Calculated properties

InSe [I4/mcm] was studied in r2SCAN, where its calculated smallest valence-to-conduction band gap at the same k-point equals 0.227 eV. When InSe (rhombohedral, R3m) is measured, the smallest direct gap is 1.35 eV.

trigonal Sn3TiS2Se6 [P3m1] was studied in PBE0, where its calculated smallest valence-to-conduction band gap at the same k-point equals 1.758 eV.

BC2N [Pmm2] was studied in GW (G0W0@PBE), where its calculated smallest valence-to-conduction band gap at the same k-point equals 3.313 eV.

Within TPSS, rhombohedral WS2 is found to have a calculated smallest valence-to-conduction band gap at the same k-point of 1.949 eV. Measurements on it find a smallest direct gap of 2.06 eV (3R, 77 K, A exciton transition energy, exciton binding not added).

Within PBE, monoclinic ordered Sn1.5Ge1.5N4 [C2] (uniaxial strain ∥ [100]: -0.5%) is found to have a calculated smallest valence-to-conduction band gap at the same k-point of 0.506 eV.

monoclinic YSc2N3 (yttrium scandium nitride) [C2/m] (under biaxial strain of +3% in the (100) plane, other dimensions fixed) was studied in PBE (remark: doubtful: the gap is so narrow that the bands may be crossed or inverted), where its calculated smallest valence-to-conduction band gap at the same k-point equals 0.600 eV.

trigonal YLuAl2O6 (yttrium lutetium aluminum oxide) [P-3m1] (-1.6% biaxial strain parallel to (0001)) was studied in PBE, where its calculated smallest valence-to-conduction band gap at the same k-point equals 4.031 eV.

oldhamite (CaS) was studied in GW (G0W0@PBE), where its calculated smallest valence-to-conduction band gap at the same k-point equals 5.062 eV. Measurements on it find a smallest direct gap of 5.3 eV.

trigonal ordered Cd0.25Zn0.75S [P3m1] was studied in PBE, where its calculated smallest valence-to-conduction band gap at the same k-point equals 1.491 eV. Experimentally, Cd0.25Zn0.75S (alloy, P63mc) has a band gap of 3.2 eV (film, optical absorption).

Within PBE, Rb2PtC2 [P-3m1] is found to have a calculated smallest valence-to-conduction band gap at the same k-point of 1.080 eV.

cubic Mg4GeBr4 [P-43m] was studied in PBEsol, where its calculated smallest valence-to-conduction band gap at the same k-point equals 0.620 eV.

Within PBE, orthorhombic ordered Sc0.5In0.5N [Pna2_1] is found to have a calculated smallest valence-to-conduction band gap at the same k-point of 2.150 eV.